{"compound": "Mn2Pd4InSb", "space_group": "P4/mmm", "method": "r²SCAN", "calculated energy band gap [eV]": 0.0}
{"compound": "Mg₄BaSi₃", "space_group": "P4/mmm, no. 123", "method": "GGA-PBE", "formation energy [eV atom⁻¹]": -0.3}
{"compound": "MnLiF₃", "space_group": "Pm-3m, no. 221", "method": "r²SCAN", "net magnetic moment μ [μB/atom]": 0.0}
{"compound": "Fe₂SrO₄", "space_group": "P2₁/c, no. 14", "method": "r2SCAN+U", "net magnetic moment μ [μB/atom]": 0.0}
{"compound": "Ru₂CaO₆", "space_group": "Pmn2₁, no. 31", "method": "r²SCAN", "calculated density [g/cm3]": 5.32, "E_compound − E_competing phases [meV/atom]": 118, "cohesive energy [eV atom⁻¹]": 5.06}
{"compound": "CoCl₂·2H₂O", "space_group": "C2/m, no. 12", "method": "r2SCAN+rVV10", "maximum local magnetic moment [μ_B]": 2.52, "magnetic polarization J [T]": 0.00, "energy of the lowest non-ferromagnetic order relative to the ferromagnetic state [meV per magnetic atom]": -2, "experiment": "ordered moment 3.3 μB (single crystal, for Co, neutron diffraction), saturation moment per atom 0.3333 μB (in a saturating field, 4 K, magnetization)"}
{"compound": "CsCuZn2Te3", "space_group": "P42/mmc", "method": "r2SCAN+rVV10", "net magnetic moment μ [μB/atom]": 0.0}
{"compound": "Cr₃FeLi₄O₈", "space_group": "C2/m, no. 12", "method": "r2SCAN+U", "maximum local magnetic moment [μ_B]": 3.97, "magnetic polarization J [T]": 0.17, "energy of the lowest non-ferromagnetic order relative to the ferromagnetic state [meV per magnetic atom]": -45}
{"compound": "Hg₂Rb₃CsF₄", "space_group": "P4mm, no. 99", "method": "HSE", "calculated direct gap Eg^dir [eV]": 2.24}
{"compound": "NbLi₃S₄", "space_group": "I-42m, no. 121", "method": "r2SCANh", "V/N [A^3/atom]": 22}
{"compound": "AlOF (aluminium oxyfluoride)", "space_group": "Pnma, no. 62", "method": "HSE", "calculated energy band gap [eV]": 7.3}
{"compound": "Sr2ScSbO6", "space_group": "P21/c", "method": "G0W0@r2SCAN (with r2SCAN's spin-orbit coupling added)", "smallest direct bandgap in single-shot GW (G₀W₀) with spin–orbit effects [eV]": 6.58, "calculated energy of the minimum direct gap above Eg in G₀W₀ with SO coupling [eV]": 0.00}